Calculated properties

Li2MnP4O12 (Pnma, #62)
functional: r²SCAN+U
volume: 11.7 Å³/atom
measured: volume = 11.62 Å³/atom (296 K, diffraction)

MgAgGa (I4mm, #107)
functional: r²SCAN
field gradient Vzz (Mg): -0.79 ×10²¹ V/m²
field gradient's asymmetry (Mg): 0.00
quadrupole coupling size (Mg): 3.81 MHz
highest NQR line (Mg): 1.14 MHz
field gradient Vzz (Ag): -4.05 ×10²¹ V/m²
field gradient's asymmetry (Ag): 0.00

Pd5Bi2 (Cccm)
functional: r²SCAN
volume: 18.1 Å³/atom

Sc3Mg2Cu2 (Cmmm, #65)
functional: r²SCAN
magnetisation: 0.042 T
spin polarisation at Fermi level: 11 %